MnP-type NiSi (Pnma), -2% uniaxial strain along [001] / HSE06 hybrid DFT / computed band gap 0.00 eV; vs measured: unstrained NiSi (Pnma): band gap = 0 eV (a metal, no gap)